First-principles data

At the PBEsol level, orthorhombic LaScO3 (Pnma) (+2.4% uniaxial strain along [010], other dimensions held) shows a lowest Γ-point phonon frequency excluding acoustic modes (imaginary reported as negative) of 88.42 cm⁻¹, a direction-averaged optical dielectric constant of 5.059 and a directionally averaged long-wavelength refractive index of 2.249. As measured, LaScO3 (Pnma) has a refractive index of 2.15 (film, ellipsometry at 400 nm). At the r²SCAN level, Y2CoPtB (P4/mmm, tetragonal) (+3% equibiaxial strain in (110), other strain components zero) shows a lowest Γ-point phonon frequency excluding acoustic modes (imaginary reported as negative) of -30.18 cm⁻¹. At the PBEsol level, SbNO (Cc, monoclinic) ((001)-plane biaxial strain: +1%) shows a lowest Γ-point phonon frequency excluding acoustic modes (imaginary reported as negative) of 126.9 cm⁻¹, a direction-averaged optical dielectric constant of 4.351 and a directionally averaged long-wavelength refractive index of 2.086. According to EAM (force field), FePdCu2 (P4mm, tetragonal) (+2% strain along [100], no Poisson relaxation) has a lowest Γ-point phonon frequency excluding acoustic modes (imaginary reported as negative) of 112.2 cm⁻¹. At the PBEsol level, WSi (P4/nmm, tetragonal) (uniaxial strain ε = +2% along [100]) shows a lowest Γ-point phonon frequency excluding acoustic modes (imaginary reported as negative) of 168.2 cm⁻¹. At the vdW-DF3-opt1 level, InGa3Te2S2 (P3m1, trigonal) (at 1.5 GPa) shows a lowest Γ-point phonon frequency excluding acoustic modes (imaginary reported as negative) of 25.66 cm⁻¹. According to HSE06, HfTiNbN3 (I4mm, tetragonal) has a lowest Γ-point phonon frequency excluding acoustic modes (imaginary reported as negative) of 132.9 cm⁻¹. According to PBEsol, AgGaTe2 (R3m) has a lowest Γ-point phonon frequency excluding acoustic modes (imaginary reported as negative) of 30.35 cm⁻¹. According to MACE-MPA-0 (machine-learned potential), CaHfCu4Al2 (P-6m2) has a lowest Γ-point phonon frequency excluding acoustic modes (imaginary reported as negative) of 86.50 cm⁻¹. According to r2SCAN+D3(BJ), VF5 (Cc) has a lowest Γ-point phonon frequency excluding acoustic modes (imaginary reported as negative) of 21.47 cm⁻¹. At the PBEsol level, Mg2Ge2PBi3 (C2, monoclinic) (strained +2.25% in shear between [001] and [010]) shows a lowest Γ-point phonon frequency excluding acoustic modes (imaginary reported as negative) of 19.34 cm⁻¹. According to rVV10, TiTaS3Se (P3m1, trigonal) (in the unit cell of HfTaS3Se) has a lowest Γ-point phonon frequency excluding acoustic modes (imaginary reported as negative) of 23.35 cm⁻¹. At the r²SCAN level, NaAuCdSiS2Se2 (P1) shows a lowest Γ-point phonon frequency excluding acoustic modes (imaginary reported as negative) of 46.09 cm⁻¹, a direction-averaged optical dielectric constant of 5.711 and a directionally averaged long-wavelength refractive index of 2.390. According to r²SCAN, delafossite silver indium oxide (uniaxial strain ε = -1% along [11-20]) has a lowest Γ-point phonon frequency excluding acoustic modes (imaginary reported as negative) of 81.12 cm⁻¹. At the Stillinger-Weber (force field) level, Hg2Zn3S3Se2 (R3m) shows a lowest Γ-point phonon frequency excluding acoustic modes (imaginary reported as negative) of 33.08 cm⁻¹. According to LDA, zinc telluride (ZnTe) (P42/mnm, tetragonal) has a lowest Γ-point phonon frequency excluding acoustic modes (imaginary reported as negative) of 12.51 cm⁻¹. According to PBEsol, Hf3ZrGe4Sb4 (I4mm) (at 3 GPa) has a lowest Γ-point phonon frequency excluding acoustic modes (imaginary reported as negative) of 91.20 cm⁻¹. At the HSE06 level, SrMg3SnN4 (Cm, monoclinic) (+2.25% equibiaxial strain in (001), other strain components zero) shows a lowest Γ-point phonon frequency excluding acoustic modes (imaginary reported as negative) of 50.99 cm⁻¹. At the rigid-ion Morse (force field) level, NiSiO3 (R-3) (-1.5% uniaxial strain along [0001]) shows a lowest Γ-point phonon frequency excluding acoustic modes (imaginary reported as negative) of 174.3 cm⁻¹. According to SevenNet-l3i5 (machine-learned potential), AuRhO2 (P63/mmc) has a lowest Γ-point phonon frequency excluding acoustic modes (imaginary reported as negative) of 45.05 cm⁻¹. According to r²SCAN, selenious anhydride (SeO2) (Fdd2, orthorhombic) has a lowest Γ-point phonon frequency excluding acoustic modes (imaginary reported as negative) of -108.4 cm⁻¹. At the HSE06 level, ZrMg2Ga (I4/mmm, tetragonal) (in the unit cell of ZrIn2Ga) shows a lowest Γ-point phonon frequency excluding acoustic modes (imaginary reported as negative) of 117.1 cm⁻¹. According to PET-OMat-S+D3(BJ) (machine-learned potential), RbMg3ZnPAs2 (Pmm2, orthorhombic) has a lowest Γ-point phonon frequency excluding acoustic modes (imaginary reported as negative) of 37.44 cm⁻¹. According to GFN1-xTB (tight binding), In2Ga3BP6 (Pmm2, orthorhombic) has a lowest Γ-point phonon frequency excluding acoustic modes (imaginary reported as negative) of 42.67 cm⁻¹.